Computed values

[r²SCAN] PbF2 in Fm-3m (remark: without LO-TO splitting): maximum zone-center phonon frequency (no LO-TO splitting) = 250 cm-1; vs experiment: highest zone-centre phonon 257 cm⁻¹ (300 K, Raman scattering)
[GGA-PBEsol] rutile (TiO2), +0.75% biaxial strain in the (001) plane (remark: without LO-TO splitting): maximum zone-center phonon frequency (no LO-TO splitting) = 782 cm-1; vs experiment: unstrained TiO2 (rutile, P42/mnm): highest zone-centre phonon 826 cm⁻¹ (Raman-active B2g mode)
[PBE+D3(BJ)] Al3PAs2 in P3m1 (remark: without LO-TO splitting): maximum zone-center phonon frequency (no LO-TO splitting) = 435 cm-1
[SevenNet-l3i5 (machine-learned potential)] HfRh3 in Pm-3m, -2.4% biaxial strain in the (001) plane (remark: without LO-TO splitting): maximum zone-center phonon frequency (no LO-TO splitting) = 197 cm-1
[MACE-MPA-0 (machine-learned potential)] Ca3ZnO4 in Pm-3m (remark: without LO-TO splitting): maximum zone-center phonon frequency (no LO-TO splitting) = 398 cm-1
[MACE-MPA-0 (machine-learned potential)] WRuCo6 in P-6m2 (remark: without LO-TO splitting): maximum zone-center phonon frequency (no LO-TO splitting) = 252 cm-1
[MACE-MPA-0 (machine-learned potential)] Ga2NP in P3m1 (remark: without LO-TO splitting): maximum zone-center phonon frequency (no LO-TO splitting) = 383 cm-1
[r²SCAN] HgInGaTe4 in I-4, +2.25% biaxial strain in the (001) plane (remark: without LO-TO splitting): maximum zone-center phonon frequency (no LO-TO splitting) = 204 cm-1
[r²SCAN+rVV10] CaSe2 in I4/mmm, +3% uniaxial strain along [001] (remark: without LO-TO splitting): maximum zone-center phonon frequency (no LO-TO splitting) = 265 cm-1
[r²SCAN] YLu3Ni4Sb4 in P-43m, at 6 GPa (remark: without LO-TO splitting): maximum zone-center phonon frequency (no LO-TO splitting) = 237 cm-1
[SevenNet-0 (machine-learned potential)] Hf2GeSi3 in C2 (remark: without LO-TO splitting): maximum zone-center phonon frequency (no LO-TO splitting) = 276 cm-1
[vdW-DF-cx] TaMo in Pm-3m, +1% biaxial strain in the (111) plane (remark: without LO-TO splitting): maximum zone-center phonon frequency (no LO-TO splitting) = 231 cm-1
[GGA-PBEsol] orthorhombic BaTiO3, -2.4% biaxial strain in the (001) plane, other dimensions held (remark: without LO-TO splitting): maximum zone-center phonon frequency (no LO-TO splitting) = 529 cm-1; vs experiment: unstrained BaTiO3 (Amm2): highest zone-centre phonon 532 cm⁻¹ (Raman scattering)
[MACE-MPA-0 (machine-learned potential)] Fe2CrO4 in Imma (remark: without LO-TO splitting): maximum zone-center phonon frequency (no LO-TO splitting) = 598 cm-1
[GGA-PBE] B2 MnPd (remark: not the ground state; without LO-TO splitting): maximum zone-center phonon frequency (no LO-TO splitting) = 196 cm-1
[MACE-MPA-0 (machine-learned potential)] Fe6ZnSn in P2/m (remark: without LO-TO splitting): maximum zone-center phonon frequency (no LO-TO splitting) = 266 cm-1
[PET-MAD-S 1.6 (machine-learned potential)] δ-TaN in Fm-3m (remark: without LO-TO splitting): maximum zone-center phonon frequency (no LO-TO splitting) = 401 cm-1
[rigid-ion Morse (force field)] ordered Si0.5Ge0.5O2 in Cmmm (remark: without LO-TO splitting): maximum zone-center phonon frequency (no LO-TO splitting) = 1003 cm-1
[SevenNet-l3i5+D3(BJ) (machine-learned potential)] In2CS in R3m (remark: without LO-TO splitting): maximum zone-center phonon frequency (no LO-TO splitting) = 592 cm-1
[AM05] rock-salt NaBr in Fm-3m (remark: without LO-TO splitting): maximum zone-center phonon frequency (no LO-TO splitting) = 125 cm-1; vs experiment: NaBr (Fm-3m): highest zone-centre phonon 135 cm⁻¹ (film, far-infrared transmission)
[GGA-PBEsol] CsCl-type AgLa in Pm-3m (remark: without LO-TO splitting): maximum zone-center phonon frequency (no LO-TO splitting) = 103 cm-1
[PET-MAD-S 1.6 (machine-learned potential)] Zr4CdGeC2 in P-6m2 (remark: without LO-TO splitting): maximum zone-center phonon frequency (no LO-TO splitting) = 566 cm-1
[GGA-PBE] CSi5 in P31m (remark: without LO-TO splitting): maximum zone-center phonon frequency (no LO-TO splitting) = 692 cm-1
[PBE+D3(BJ)] TaMoS4 in P-6m2 (remark: without LO-TO splitting): maximum zone-center phonon frequency (no LO-TO splitting) = 447 cm-1